Simulation summary

## γ-tellurium dioxide, (001) in-plane biaxial strain of -0.75%
PBE results
maximum distance from O to its first-shell neighbors: 2.101 angstrom
out-of-plane strain normal to (001): 0.390 %

## FePd$_2$Pt in Pmmm, No. 47, +1.6% uniaxial strain parallel to [010]
PBEsol results
maximum distance from Pt to its first-shell neighbors: 2.743 angstrom
mean transverse normal strain: -0.599 %

## wurtzite gallium arsenide in P6$_3$mc, No. 186
r2SCAN results
volume per atom: 23 Å3/atom
measured: GaAs (F-43m): volume = 22.59 Å³/atom (diffraction)

## ZrPt$_3$Si$_4$ in Pm, No. 6, (001) in-plane biaxial strain of +1.5%
PBEsol results
maximum distance from Pt to its first-shell neighbors: 3.055 angstrom
out-of-plane strain normal to (001): -1.938 %

## Sn$_2$BiTaO$_6$ in Pmm2, No. 25, same cell size and shape as Pb$_2$BiTaO$_6$
rev-vdW-DF2 results
average nearest-neighbor distance ⟨d$_{NN}$⟩: 2.072 angstrom
average nearest-neighbor distance at the 6-coordinate Sn site: 2.566 angstrom

## ordered ScIn$_{0.5}$Ga$_{0.5}$O$_3$ in P$\bar{6}$m2, No. 187
TPSS results
E$_{form}$: -2.6 eV atom⁻¹

## Si$_3$CGe$_2$ in P3m1, No. 156, under 2 GPa
PBEsol results
volume per atom: 17 Å3/atom

## TiTaMoSi$_6$ in P2, No. 3
PET-MAD-S 1.6 (machine-learned potential) results
polycrystalline shear modulus in the Voigt-Reuss-Hill approximation: 143.2 GPa
Young's modulus (Voigt–Reuss–Hill average): 335.4 GPa
Poisson's ratio (Hill): 0.171
longitudinal wave speed c$_L$ in a polycrystal: 7.376 km s⁻¹
speed of sound (shear waves, polycrystal): 4.647 km s⁻¹
θ$_D$^el: 636.0 K

## Pb$_3$Se$_2$Te in C2/c, No. 15, -2.4% biaxial strain parallel to (100), zero out-of-plane strain
MACE-MPA-0 (machine-learned potential) results
strain energy: 10.97 meV/atom
average of the two in-plane principal stresses (tension taken as positive): -2.410 GPa

## TiWRu$_2$ in P4/mmm, No. 123, -4.5% biaxial strain parallel to (001), zero out-of-plane strain
r2SCAN results
DOS within ~0.2 eV of E$_F$: 0.600 states/eV per atom
average electron speed at the Fermi level: 5.563 10⁵ m/s
strain energy: 131.5 meV/atom
average of the two in-plane principal stresses (tension taken as positive): -34.77 GPa

## SrPbZrHfO$_6$ in Pm, No. 6
SevenNet-l3i5 (machine-learned potential) results
polycrystalline shear modulus in the Voigt-Reuss-Hill approximation: 57.80 GPa
Young's modulus (Voigt–Reuss–Hill average): 151.2 GPa

## anatase titanium dioxide in I4$_1$/amd, No. 141, (001) in-plane biaxial strain of -1%
GFN1-xTB (tight binding) results
computed direct band gap: 1.801 eV
measured: unstrained TiO2 (anatase, I41/amd): smallest direct gap = 3.5 eV

## Pd$_3$Ta in I4/mmm, No. 139, same cell size and shape as Pd$_3$Cu
MACE-MPA-0 (machine-learned potential) results
polycrystalline shear modulus in the Voigt-Reuss-Hill approximation: 118.5 GPa
Young's modulus (Voigt–Reuss–Hill average): 315.9 GPa
stiffness matrix element C11: 412.1 GPa
stiffness matrix element C12: 288.9 GPa
stiffness matrix element C13: 250.8 GPa
stiffness matrix element C33: 419.7 GPa

## L10 NiFe
r2SCAN results
DOS within ~0.2 eV of E$_F$: 0.625 states/eV per atom
average electron speed at the Fermi level: 4.896 10⁵ m/s
spin polarisation of the electronic states near the Fermi level: -52.89 %
maximum spin magnetic moment on a single atom: 2.931 μ_B
measured: NiFe (alloy, Fm-3m): ordered moment = 2.6 μB (for Fe, neutron diffuse scattering)

## TiTaN2 in I41/amd
r2SCAN results
DOS within ~0.2 eV of E$_F$: 0.419 states/eV per atom
ΔE relative to R$\bar{3}$m: -10.23 meV/atom

## Co3Cu in P-6m2
EAM (force field) results
stiffness matrix element C44: 57.16 GPa
Poisson's ratio (Hill): 0.327
longitudinal wave speed c$_L$ in a polycrystal: 5.313 km s⁻¹
speed of sound (shear waves, polycrystal): 2.692 km s⁻¹
θ$_D$^el: 400.4 K

## β-NaFeO2-type magnesium silicon nitride, +1.6% biaxial strain parallel to (001), zero out-of-plane strain
PBE results
CBM effective mass: 0.33 m₀

## Ca$_2$PbF$_6$ in P$\bar{3}$m1, No. 164
LAK results
remark: doubtful: it includes the strain energy of another functional's geometry
E$_{form}$: -3.8 eV atom⁻¹

## BaPbSn$_2$O$_6$ in P4/mmm, No. 123
revPBE+D3 results
remark: doubtful
hole effective mass m$_h$* harmonically averaged over directions: 1.545 m₀

## wurtzite AlN in P63mc, +2.4% uniaxial strain along [11-20], other dimensions held
GLLB-SC results
computed energy gap: 6.1 eV
measured: unstrained AlN (adamantine, P63mc): band gap = 6.2 eV (300 K)

## HfSnO$_4$ in Cmmm, No. 65
PBEsol results
volume per atom: 12 Å3/atom

## Mg2SiO4 in Fd-3m
SevenNet-0+D3(BJ) (machine-learned potential) results
volume per atom: 9 Å3/atom
measured: volume = 9.36 Å³/atom (diffraction)

## quartz-type germanium dioxide
PBE results
E$_{form}$: -1.4 eV atom⁻¹
measured: formation enthalpy = -551 kJ/mol (hexagonal, 298 K)

## Ti$_3$AlB in Pm$\bar{3}$m, No. 221, -2.4% uniaxial strain parallel to [110]
MS2 results
DOS within ~0.2 eV of E$_F$: 0.565 states/eV per atom